DFT results

## Sr2La2CoRh (Amm2), 1 + 1 superlattice
SevenNet-l3i5 (machine-learned potential) results
volume: 32.0 A^3/atom

## TaAgCu2 (I4/mmm)
SevenNet-0 (machine-learned potential) results
volume: 14.4 A^3/atom

## LaCuZn2Si (Imm2)
SOGGA results
volume: 17.5 A^3/atom

## Zr2CoNiGe2 (P21/c), 2 + 2 superlattice
r2SCAN+rVV10 results
volume: 15.3 A^3/atom

## LaYNi2Au (Pmma), superlattice with 2/2 periodicity
DFT-PBEsol results
volume: 19.5 A^3/atom

## Ti6InSn (Pmm2), superlattice with 1/1 periodicity
MACE-MPA-0 (machine-learned potential) results
volume: 18.0 A^3/atom

## TaNiP (Pnma)
MACE-MPA-0 (machine-learned potential) results
volume: 13.0 A^3/atom

## Sr4SbBiO (I4mm)
MACE-MPA-0 (machine-learned potential) results
volume: 31.5 A^3/atom

## ordered Ba0.5Sr0.5MgPH (P3m1), superlattice with 1/1 periodicity
DFT-HSE06 results
volume: 20.0 A^3/atom

## Mg2HgAs2 (P3m1)
PET-OMat-S (machine-learned potential) results
volume: 22.4 A^3/atom

## AgPtB (P-6m2), superlattice with 2/2 periodicity
vdW-DF3-opt1 results
volume: 13.2 A^3/atom

## CoAgCu4 (C2/m), 2 + 2 superlattice
EAM (force field) results
volume: 12.9 A^3/atom

## TiPtSi (Pnma)
DFT-r2SCAN results
volume: 14.8 A^3/atom

## HfRh2As2 (P-3m1)
PET-OMat-S (machine-learned potential) results
volume: 17.6 A^3/atom

## LaYN2 (P4/mmm), superlattice with 3/3 periodicity
DFT-r2SCAN results
volume: 16.7 A^3/atom

## CuCd5 (P4/mmm)
DFT-r2SCAN results
volume: 19.8 A^3/atom

## SrSbO2Br (P21/m)
DFT-r2SCAN results
volume: 22.5 A^3/atom

## Y3PSbAs (Pmmn), superlattice with 2/2 periodicity
DFT-HSE06 results
volume: 25.6 A^3/atom

## Nb2CrRh (P4/mmm)
DFT-r2SCAN results
volume: 15.3 A^3/atom

## Zr4Mn3Rh (P4/mmm)
DFT-r2SCAN results
volume: 18.4 A^3/atom

## orthorhombic TiNiSi (Pnma)
r2SCAN+rVV10 results
volume: 12.9 A^3/atom
experimental value: volume = 13.19 Å³/atom (diffraction)

## TaNbCo3Ru (P2/m), superlattice with 1/1 periodicity
DFT-PBEsol results
volume: 12.9 A^3/atom

## PtAuAg2 (P-3m1), superlattice with 3/3 periodicity
DFT-r2SCAN results
volume: 16.7 A^3/atom

## ordered Zr0.5Ti0.5O2 (Pmma), superlattice with 2/2 periodicity
SevenNet-0+D3(BJ) (machine-learned potential) results
volume: 11.9 A^3/atom